Compound	Space group	experimental value	Functional	Remark	Bulk modulus [GPa]
spinel ZnCr<sub>2</sub>S<sub>4</sub>	-	bulk modulus 96 GPa (300 K, synchrotron powder XRD in a diamond anvil cell with helium)	PBEsol, Reuss's bound at 300 K, on the crystal relaxed again in that	-	94
cubic FeAl	No. 221	bulk modulus 152 GPa (B2)	r2SCAN+D4	-	110
cubic LaRu<sub>4</sub>P<sub>12</sub>	No. 204	bulk modulus 170 GPa (synchrotron powder XRD in diamond anvil cell to 10 GPa)	r2SCAN+D3	-	180
cubic BaB<sub>6</sub>	No. 221	-	SCAN	-	154
Nb	Im-3m	bulk modulus 175.7 GPa (isothermal, diamond anvil cell XRD)	PBE	-	171
Ti2AlC MAX phase	P63/mmc	bulk modulus 139.6 GPa (polycrystal, 298 K, resonant ultrasound spectroscopy)	HSE06+D3	-	168
corundum-type Ti<sub>2</sub>O<sub>3</sub>	No. 167	bulk modulus 206.1 GPa (α-Al2O3 type, 300 K, isothermal, Hill average of single-crystal constants, ultrasonic pulse)	r2SCAN+D3	-	237
CsCl-type TlBr	No. 221	bulk modulus 22.5 GPa	optB86b-vdW	-	25
monoclinic Ca<sub>4</sub>GdO(BO<sub>3</sub>)<sub>3</sub>	No. 8	-	LAK	-	108
tetragonal NaBH<sub>4</sub>	No. 137	bulk modulus 22.2 GPa (tetragonal)	r2SCAN+D3	-	24
filled skutterudite CeFe4P12	Im-3	bulk modulus 162 GPa (filled skutterudite, high-pressure X-ray diffraction)	r2SCAN	-	172
tetragonal LuNi<sub>2</sub>B<sub>2</sub>C	No. 139	-	PBE+D3	-	202
Ca4LaO(BO3)3	Cm	-	r2SCAN0	-	106
chalcopyrite AgGaSe2	I-42d	bulk modulus 54.8 GPa (chalcopyrite)	r2SCAN+D4	-	60
triclinic CuWO<sub>4</sub>	-	bulk modulus 139 GPa (triclinic cuproscheelite, high-pressure powder x-ray diffraction)	PBE+U, Reuss's bound, as under hydrostatic pressure	-	38
tetragonal Li<sub>2</sub>B<sub>4</sub>O<sub>7</sub>	No. 110	-	r2SCAN0	-	43
antifluorite Na<sub>2</sub>S	-	bulk modulus 49.4 GPa (antifluorite)	BEEF-vdW	-	30
monoclinic KPb<sub>2</sub>Cl<sub>5</sub>	No. 14	-	HSE06, Reuss's bound, as under hydrostatic pressure	it relaxed far from the starting structure	16
rock salt LiH	-	bulk modulus 35.7 GPa (NaCl structure)	r2SCAN	-	36
orthorhombic CsPbBr<sub>3</sub>	-	bulk modulus 15.5 GPa	r2SCAN+D3, Reuss's bound, as under hydrostatic pressure	-	18
AlTi4N3	P63/mmc	bulk modulus 216 GPa (MAX phase)	PBE0	-	226
spherocobaltite (CoCO<sub>3</sub>)	-	bulk modulus 125 GPa (calcite structure, powder, 300 K, high-pressure energy-dispersive XRD)	BEEF-vdW, Reuss's bound, as under hydrostatic pressure	-	100
rock-salt KCl	Fm-3m	bulk modulus 17.4 GPa (NaCl structure, 298 K, adiabatic)	PBE+D3	-	19
CeSn3	Pm-3m	bulk modulus 54 GPa	vdW-DF-cx	-	67